Calculated properties

compound; symmetry; system; experimental value; theory; volume [Å³/atom]
Ag₃CuBr₄; P4̄3m, No. 215; -; -; PBEsol; 26.9
scheelite-type ZrSiO₄; -; at p = 15 GPa; ZrSiO4 (I41/a) at ambient pressure: volume = 10.09 Å³/atom (diffraction); LAK; 9.5
TlF; P4/nmm, No. 129; -; volume = 21.91 Å³/atom (diffraction); r2SCAN+rVV10; 20.3
CdI2-type SiS₂; -; -1% axial strain in the [112̄0] direction; unstrained SiS2 (I-42d): volume = 21.34 Å³/atom (diffraction); optB88-vdW; 18.4
GaAu₂Y₂; Cmmm, No. 65; -; -; r2SCAN+rVV10; 21.9
AlZrSc₂N; P4/mmm, No. 123; -; -; LDA; 16.4
Mg₂CaP₂O₈; P3̄, No. 147; -; -; AM05; 13.5
Sr2Ca4TeSeS4; C2; -; -; PET-MAD-S 1.6 (machine-learned potential); 26.6
Al₇P₅As₂; R3m, No. 160; -; -; r2SCAN; 21.2
SnZnInLa; Pmmm, No. 47; -; -; r2SCAN; 25.4
ordered MgAs₀.₅P₃.₅; P1, No. 1; -; -; BEEF-vdW; 20.5
NiCo₂Ru₂; P2/m, No. 10; -; -; MACE-MPA-0 (machine-learned potential); 12.4
CsBrF₂; P6₃/mmc, No. 194; -; -; HSE06; 32.3
SiC; Cmmm, No. 65; -; SiC (R3m): volume = 10.35 Å³/atom (diffraction); HSE06+D3(BJ); 14.1
γ-CuBr; -; -; volume = 23.09 Å³/atom (diffraction); SCAN; 22.3
SnAlPt; F4̄3m, No. 216; -; -; TPSS; 19.7